First-principles data

At the PBEsol level, PtS (space group P63/mmc) shows a density of 11.65 g/cm³, a mean distance to the nearest neighbour of 2.534 Å, a lattice constant a of 3.689 Å, a lattice constant c of 5.493 Å and a mean distance from the Pt site to its 8 nearest neighbours of 2.587 Å. In experiments on PtS (P42/mmc), the density is 10.04 g/cm³ (300 K).
At the rev-vdW-DF2 level, V2WMoTe8 (space group P-6m2) shows a density of 7.695 g/cm³, a mean distance to the nearest neighbour of 2.717 Å, a lattice constant a of 3.559 Å, a lattice constant c of 27.60 Å and a mean distance from the Te site to its 3 nearest neighbours of 2.718 Å.
At the rev-vdW-DF2 level, cobalt ditelluride (space group P-3m1, trigonal) shows a density of 7.753 g/cm³, a mean distance to the nearest neighbour of 2.545 Å, a lattice constant a of 3.757 Å, a lattice constant c of 5.505 Å and a mean distance from the Co site to its 6 nearest neighbours of 2.545 Å. When it is measured, a = 3.792, c = 5.414 Å (CdI2 type, high-temperature form). When CoTe2 (marcasite, Pnnm) is measured, the density is 8 g/cm³ (from X-ray cell).
At the PBEsol level, Sn2SeTe (space group R-3m) shows a density of 6.440 g/cm³, a mean distance to the nearest neighbour of 3.026 Å, a lattice constant a of 4.333 Å, a lattice constant c of 21.13 Å and a mean distance from the Sn site to its 6 nearest neighbours of 3.060 Å.
At the r²SCAN level, Nb2CGa MAX phase (space group P63/mmc) shows a density of 7.696 g/cm³, a mean distance to the nearest neighbour of 2.344 Å, a lattice constant a of 3.137 Å, a lattice constant c of 13.55 Å and a mean distance from the Ga site to its 12 nearest neighbours of 2.980 Å. Measurements on it find a density of 7.73 g/cm³ and a = 3.13, c = 13.56 Å.
According to rev-vdW-DF2, gamma-germanium telluride has a density of 6.159 g/cm³, a lattice constant a of 11.99 Å, a lattice constant b of 4.225 Å and a lattice constant c of 4.261 Å. Experimentally, GeTe (rhombohedral, R3m) has a density of 6.19 g/cm³.
At the PBE+D3(BJ) level, ScSbSeTe2 (space group R3m, rhombohedral) shows a density of 5.998 g/cm³, a mean distance to the nearest neighbour of 2.861 Å, a lattice constant a of 4.056 Å, a lattice constant c of 29.20 Å and a mean distance from the Sc site to its 6 nearest neighbours of 2.829 Å.
According to PBEsol, tantalum carbide (space group P63/mmc, hexagonal) (starting from the NiAs-type structure) has a density of 13.88 g/cm³, a mean distance to the nearest neighbour of 2.264 Å, a lattice constant a of 3.106 Å, a lattice constant c of 5.526 Å and a shortest distance from Ta to another atom of 2.264 Å. Measurements on TaC (NaCl type, Fm-3m) find a density of 14.53 g/cm³ (theoretical (from lattice)).
According to r²SCAN, cubic cesium lead bromide (space group Pm-3m, cubic) (uniaxial strain ε = +3% along [110]) has a density of 4.574 g/cm³, a mean distance to the nearest neighbour of 3.200 Å, a shortest distance from Br to its first shell of neighbours of 2.963 Å, a longest distance from Br to its first shell of neighbours of 2.982 Å and a mean transverse strain of -1.075 %. Measurements on unstrained CsPbBr3 (orthorhombic, Pnma) find a density of 4.87 g/cm³ (300 K).
According to PBEsol, ordered MgS0.6Se0.4 (space group R3m, rhombohedral) has a density of 2.607 g/cm³, a mean distance to the nearest neighbour of 2.475 Å, a lattice constant a of 4.072 Å, a lattice constant c of 49.97 Å and a mean distance from the Mg site to its 4 nearest neighbours of 2.496 Å.
At the PBE+D3(BJ) level, Ta3SnS8 (space group Imm2, orthorhombic) shows a density of 6.496 g/cm³, a mean distance to the nearest neighbour of 2.482 Å, a lattice constant a of 3.376 Å, a lattice constant b of 23.60 Å, a lattice constant c of 5.891 Å and a mean distance from the Sn site to its 6 nearest neighbours of 2.599 Å.
According to PBEsol, Ga4HfO8 (space group C2/m) has a density of 6.364 g/cm³, a mean distance to the nearest neighbour of 1.894 Å, a lattice constant a of 12.21 Å, a lattice constant b of 3.101 Å, a lattice constant c of 9.632 Å and a β of the conventional cell of 123.1 °.
At the PBE level, TaGe (space group F-43m, cubic) shows a density of 8.378 g/cm³, a mean distance to the nearest neighbour of 2.537 Å, a lattice constant a of 5.858 Å and a mean distance from the Ta site to its 4 nearest neighbours of 2.537 Å.
According to PBE, HfPtSi (space group Pnma, orthorhombic) has a density of 13.66 g/cm³, a mean distance to the nearest neighbour of 2.572 Å, a lattice constant a of 6.597 Å, a lattice constant b of 3.908 Å, a lattice constant c of 7.577 Å and a mean distance from the Hf site to its 15 nearest neighbours of 3.052 Å. As measured, HfPtSi (Pnma) has a = 6.55, b = 3.881, c = 7.505 Å (quoted from experiment, on the paper's own axes).
According to PBEsol, ordered In0.5Al0.5N (space group Pmc21, orthorhombic) has a density of 5.528 g/cm³ and a mean distance to the nearest neighbour of 1.958 Å.
According to PBEsol, TiSn2C3 (space group P3m1, trigonal) has a density of 6.232 g/cm³, a mean distance to the nearest neighbour of 1.962 Å, a lattice constant a of 3.107 Å, a lattice constant c of 10.24 Å and a mean distance from the Sn site to its first shell of neighbours of 2.807 Å.